DFT results

According to r²SCAN+U, tetragonal Mg3MnO4 [I4/mmm, #139] has a largest atomic magnetic moment of 4.16 Bohr magnetons, a Js of 0.00 T and an energy of the lowest non-ferromagnetic order relative to the ferromagnetic state of -48 meV per magnetic atom.

At the r2SCAN level, monoclinic MnFeP2 [P2_1/m, #11] shows a largest atomic magnetic moment of 2.16 Bohr magnetons, a Js of 0.00 T, a magnitude of the spin polarization at the Fermi level of 0.00 % and an energy of the lowest non-ferromagnetic order relative to the ferromagnetic state of -75 meV per magnetic atom.

At the PBEsol level, monoclinic Fe4Ni [C2/m, #12] shows a largest atomic magnetic moment of 1.53 Bohr magnetons, a Js of 0.00 T and a magnitude of the spin polarization at the Fermi level of 0.00 %. In the lab, Fe0.8Ni0.2 (alloy) shows a saturation moment per atom of 2.22 μB.

At the r2SCAN level, tetragonal TlNi2S2 [I4/mmm, #139] (remark: the magnetic order is undecided) shows a largest atomic magnetic moment of 1.02 Bohr magnetons, a Js of 0.00 T, a magnitude of the spin polarization at the Fermi level of 0.00 % and an energy of the lowest non-ferromagnetic order relative to the ferromagnetic state of -2 meV per magnetic atom.

According to r2SCAN, tetragonal Fe7Ge [P4/mmm, #123] has a largest atomic magnetic moment of 2.87 Bohr magnetons, a Js of 2.21 T, a magnitude of the spin polarization at the Fermi level of 45 % and an energy of the lowest non-ferromagnetic order relative to the ferromagnetic state of 7 meV per magnetic atom.

At the r²SCAN+U level, Ba3VO5 [I4/mcm] (remark: the magnetic order is undecided) shows a largest atomic magnetic moment of 0.71 Bohr magnetons, a Js of 0.00 T and an energy of the lowest non-ferromagnetic order relative to the ferromagnetic state of -0.1 meV per magnetic atom.

At the HSE06 level, monoclinic Mg4VO5 [C2/m, #12] shows a largest atomic magnetic moment of 2.19 Bohr magnetons, a Js of 0.00 T and an energy of the lowest non-ferromagnetic order relative to the ferromagnetic state of -148 meV per magnetic atom.

At the r²SCAN+U level, mullite-type Bi2Fe4O9 shows a largest atomic magnetic moment of 3.95 Bohr magnetons, a Js of 0.00 T and an energy of the lowest non-ferromagnetic order relative to the ferromagnetic state of -190.9 meV per magnetic atom. Measurements on it find an ordered moment of 3.73 μB (single crystal, for Fe, 15 K, single-crystal neutron diffraction).

According to r2SCAN, Zr4IrGa [P4/mcc] (remark: the magnetic order is undecided) has a largest atomic magnetic moment of 0.17 Bohr magnetons, a Js of 0.00 T, a magnitude of the spin polarization at the Fermi level of 0.00 % and an energy of the lowest non-ferromagnetic order relative to the ferromagnetic state of -3 meV per magnetic atom.

At the r2SCAN level, orthorhombic ScMnSi2 [Pbam, #55] shows a largest atomic magnetic moment of 2.40 Bohr magnetons, a Js of 0.00 T, a magnitude of the spin polarization at the Fermi level of 0.00 % and an energy of the lowest non-ferromagnetic order relative to the ferromagnetic state of -59 meV per magnetic atom.

At the r²SCAN+rVV10 level, tetragonal V2Se [P4/nmm, #129] (remark: the magnetic order is undecided) shows a largest atomic magnetic moment of 0.79 Bohr magnetons, a Js of 0.00 T and a magnitude of the spin polarization at the Fermi level of 0.00 %.

According to r²SCAN+U, α-copper(II) iodate has a largest atomic magnetic moment of 0.74 Bohr magnetons, a Js of 0.00 T and an energy of the lowest non-ferromagnetic order relative to the ferromagnetic state of -1 meV per magnetic atom.

At the r²SCAN+U level, orthorhombic MgV4O10 [Amm2, #38] shows a largest atomic magnetic moment of 0.70 Bohr magnetons, a Js of 0.00 T and an energy of the lowest non-ferromagnetic order relative to the ferromagnetic state of -7 meV per magnetic atom.

According to r2SCAN, orthorhombic U3Co2Si7 [Cmmm, #65] has a largest atomic magnetic moment of 2.16 Bohr magnetons, a Js of 0.00 T, a magnitude of the spin polarization at the Fermi level of 0.00 % and an energy of the lowest non-ferromagnetic order relative to the ferromagnetic state of -47 meV per magnetic atom.

At the r2SCAN level, tetragonal Ni4Pd [I4/mmm, #139] shows a largest atomic magnetic moment of 0.83 Bohr magnetons, a Js of 0.66 T, a magnitude of the spin polarization at the Fermi level of 77 % and an energy of the lowest non-ferromagnetic order relative to the ferromagnetic state of 12 meV per magnetic atom.

According to r²SCAN+U, hollandite RbCr4O8 has a largest atomic magnetic moment of 2.01 Bohr magnetons, a Js of 0.73 T, a magnitude of the spin polarization at the Fermi level of 100 % and an energy of the lowest non-ferromagnetic order relative to the ferromagnetic state of 30 meV per magnetic atom.

According to r2SCAN, monoclinic FeCo6 [C2/m, #12] has a largest atomic magnetic moment of 2.96 Bohr magnetons, a Js of 2.16 T, a magnitude of the spin polarization at the Fermi level of 69 % and an energy of the lowest non-ferromagnetic order relative to the ferromagnetic state of 174 meV per magnetic atom.

At the r2SCAN level, tetragonal La2SiO2 [I4/mmm, #139] shows a largest atomic magnetic moment of 0.56 Bohr magnetons, a Js of 0.00 T and an energy of the lowest non-ferromagnetic order relative to the ferromagnetic state of -35 meV per magnetic atom.

At the r2SCAN level, orthorhombic NiTi2O5 [Cmcm, #63] shows a largest atomic magnetic moment of 1.61 Bohr magnetons, a Js of 0.00 T and an energy of the lowest non-ferromagnetic order relative to the ferromagnetic state of -4 meV per magnetic atom.

According to r2SCAN, trigonal Sc3Fe8Al [P3m1, #156] has a largest atomic magnetic moment of 2.54 Bohr magnetons, a Js of 0.00 T, a magnitude of the spin polarization at the Fermi level of 0.00 % and an energy of the lowest non-ferromagnetic order relative to the ferromagnetic state of -5 meV per magnetic atom.

At the r²SCAN+U level, MgCrF6 [R-3] shows a largest atomic magnetic moment of 1.64 Bohr magnetons, a Js of 0.243 T and an energy of the lowest non-ferromagnetic order relative to the ferromagnetic state of 1 meV per magnetic atom.

At the r2SCAN level, inverse Heusler Fe2NiSi shows a largest atomic magnetic moment of 2.90 Bohr magnetons, a Js of 1.42 T, a magnitude of the spin polarization at the Fermi level of 20 % and an energy of the lowest non-ferromagnetic order relative to the ferromagnetic state of 76 meV per magnetic atom. As measured, it has a saturation moment per atom of 1.025 μB (inverse Heusler, Hg2CuTi type, SQUID magnetometry).

At the r2SCAN level, monoclinic Y2MnCrO6 [P2_1/c, #14] shows a largest atomic magnetic moment of 3.26 Bohr magnetons, a Js of 0.00 T and an energy of the lowest non-ferromagnetic order relative to the ferromagnetic state of -14 meV per magnetic atom.

According to r²SCAN+U, triclinic CaLaFeSbO6 [P1, #1] has a largest atomic magnetic moment of 3.43 Bohr magnetons, a Js of 0.00 T and an energy of the lowest non-ferromagnetic order relative to the ferromagnetic state of -9 meV per magnetic atom.

At the r2SCAN level, NbMo2O6 [P42/mnm] shows a largest atomic magnetic moment of 0.95 Bohr magnetons and a Js of 0.00 T.

According to r2SCAN, GdFeO3 [Pnma] (remark: the magnetic order is undecided) has a largest atomic magnetic moment of 6.85 Bohr magnetons, a Js of 0.00 T and an energy of the lowest non-ferromagnetic order relative to the ferromagnetic state of -150 meV per magnetic atom. When it is measured, the saturation magnetisation is 0.00942 T (orthoferrite (perovskite), 298 K, weak net moment of canted antiferromagnet).

At the r2SCAN level, cubic Fe13Ga3 [Pm-3m, #221] shows a largest atomic magnetic moment of 2.79 Bohr magnetons, a Js of 2.01 T, a magnitude of the spin polarization at the Fermi level of 48 % and an energy of the lowest non-ferromagnetic order relative to the ferromagnetic state of 111 meV per magnetic atom.

According to r2SCAN, tetragonal Mn2Fe5Al [P4/mmm, #123] has a largest atomic magnetic moment of 3.72 Bohr magnetons, a Js of 1.30 T and a magnitude of the spin polarization at the Fermi level of 61 %.

At the r2SCAN level, Fe3NiSi [P213] shows a largest atomic magnetic moment of 2.88 Bohr magnetons, a Js of 1.75 T, a magnitude of the spin polarization at the Fermi level of 63 % and an energy of the lowest non-ferromagnetic order relative to the ferromagnetic state of 147 meV per magnetic atom.

According to r2SCAN, monoclinic Cr2TiSe4 [C2/m, #12] has a largest atomic magnetic moment of 3.16 Bohr magnetons, a Js of 0.66 T, a magnitude of the spin polarization at the Fermi level of 100 % and an energy of the lowest non-ferromagnetic order relative to the ferromagnetic state of 26 meV per magnetic atom.

At the r2SCAN level, rhombohedral Fe9Ga [R-3m, #166] shows a largest atomic magnetic moment of 2.78 Bohr magnetons, a Js of 2.27 T, a magnitude of the spin polarization at the Fermi level of 55 % and an energy of the lowest non-ferromagnetic order relative to the ferromagnetic state of 40 meV per magnetic atom.

According to r2SCAN, Er2Fe3Ga [R-3m] (remark: 4f moments left out) has a largest atomic magnetic moment of 2.53 Bohr magnetons, a Js of 0.00 T, a magnitude of the spin polarization at the Fermi level of 0.00 % and an energy of the lowest non-ferromagnetic order relative to the ferromagnetic state of -80 meV per magnetic atom.